Simulation summary

kesterite-type Li₂CuPS₄
functional: WC
formation energy per atom: -0.8 eV per atom

CsCl-type PdCu, -1% isotropic strain within the (111) plane
functional: SCAN
calculated electronic band gap: 0.0 eV
experiment: unstrained PdCu (Pm-3m): band gap = 0 eV (metallic, no gap)

Ca₂AuBi (Fm-3m), -1.5% isotropic strain within the (001) plane
functional: r2SCANh
strain energy: 4.421 meV/atom
⟨σ_∥⟩ (tension positive): -1.768 GPa

InGa₄P₂Sb₃ (R3m)
functional: PBEsol
lowest ω_opt(Γ) (< 0 if imaginary): 32.85 1/cm

Pt3Ag2Cu (P-3m1)
functional: PBEsol
formation energy per atom: -0.1 eV per atom

β-MoB (Cmcm)
functional: r2SCAN
atomic volume: 10 Å³ per atom
experiment: MoB (I41/amd): volume = 10.23 Å³/atom (diffraction)

GaAl₅P₆ (P-4m2), pressure: 3 GPa
functional: PET-OMat-S (machine-learned potential)
orientation-averaged phonon thermal conductivity at room temperature: 45.29 W m⁻¹ K⁻¹
κ_lat ⊥ c at room temperature: 50.66 W m⁻¹ K⁻¹
κ_L along the c axis at room temperature: 34.56 W m⁻¹ K⁻¹
isotropic average of the lattice thermal conductivity tensor at room temperature in the absence of isotopic disorder: 45.91 W m⁻¹ K⁻¹

SeS₂ (C2)
functional: rev-vdW-DF2
remark: doubtful: it relaxed to a cell whose proportions differ from the given one's by over 8%
atomic volume: 24 Å³ per atom